DFT results

When cubic Al3 In1 N4 in #221 (3 GPa) is calculated with PBEsol+D3(BJ), the mean electron mass is 0.36 electron masses.

When monoclinic Cd2 Mg1 Se1 Te2 in #8 (ε_[010] = +3%, uniaxial) is calculated with r2SCAN+D4, the volume is 32.3 Å³ per atom.

We ran PBE on tetragonal C1 Hf1 N2 Nb2 in #139 and found that its energy of formation is -1.05 eV per atom.

We ran revPBE on monoclinic Ge1 O4 Si1 in #14 (remark: doubtful: it includes the strain energy of another functional's geometry) and found that its energy of formation is -1.85 eV per atom.

We ran r2SCAN+D3(BJ) on trigonal F12 Ga1 Rb4 V1 in #164 and found that its elastic constant C33 is 24.73 GPa and its elastic constant C44 is 10.35 GPa.

When Ni4In in P-6m2 is calculated with PBEsol, the density is 9.210 g/cm³, the mean distance to the nearest neighbour is 2.487 Å, the lattice constant a is 2.727 Å, the lattice constant c is 19.57 Å and the mean distance from the Ni site to its 12 nearest neighbours is 2.602 Å.

We ran PBE+D3(BJ) on a two-dimensional (2D) nanosheet of Ga2 S1 Se1 (uniaxial strain of +1% parallel to the shortest primitive vector) (remark: doubtful) and found that its electron affinity is 3.76 eV.

We ran HSE06 on orthorhombic Ba3 O9 Ti2 Zr1 in #25 (ε_[001] = +2%, uniaxial) and found that its calculated smallest direct gap is 4.144 eV.

We ran PBE on tetragonal N3 Ru2 Zr1 in #139 (using the ZrNb2N3 cell parameters) and found that its density of states within about 0.2 eV of the Fermi level is 0.593 states/eV per atom, its spin polarisation near the Fermi level is -27.82 % and its largest spin moment on one atom is 0.461 μB.

We ran PBE on orthorhombic Ni1 Pd1 Pt2 in #47 (ε_[010] = -2.4%, uniaxial) and found that its lattice constant a is 2.765 Å, its lattice constant b is 3.716 Å, its lattice constant c is 5.611 Å, its density is 15.99 g/cm³, its mean distance to the nearest neighbour is 2.686 Å and its shortest distance from Pd to its first shell of neighbours is 2.745 Å.

We ran r2SCAN on rhombohedral Mg1 O3 Si1 in #161 (ε_[1-100] = -2.4%, uniaxial) (remark: without LO-TO splitting) and found that its top optical phonon is 873 cm⁻¹. As measured, unstrained Mg1 O3 Si1 (R-3) has a highest zone-centre phonon of 802 cm⁻¹ (powder, 293 K, Raman spectroscopy).

When trigonal Ge1 Sn1 in #156 is calculated with LDA (remark: doubtful: it includes the strain energy of another functional's geometry), the energy of formation is 0.09 eV per atom.

We ran PW91 on orthorhombic Al1 Ga1 In1 P3 in #44 and found that its mean electron mass is 0.12 electron masses.

When orthorhombic Se2 Zr1 in #29 (7.5 GPa) is calculated with LDA, the calculated band gap is 0.39 eV. In experiments on Se2 Zr1 (C6 (CdI2 type), P-3m1) at ambient pressure, the optical gap is 1.2 eV (298 K).

We ran HSE06@PBE on monoclinic Cd3 Hg1 Te4 in #8 ((100) biaxial strain, ε∥ = +2%, ε⊥ = 0) and found that its calculated smallest direct gap is 0.778 eV. In the lab, Cd0.75Hg0.25Te (alloy, F-43m) shows an optical gap of 1.03 eV (film, electrodeposited, annealed at 300 C, optical absorption).

When ZnSnO2 in Imma is calculated with rev-vdW-DF2, the volume is 17.3 Å³ per atom.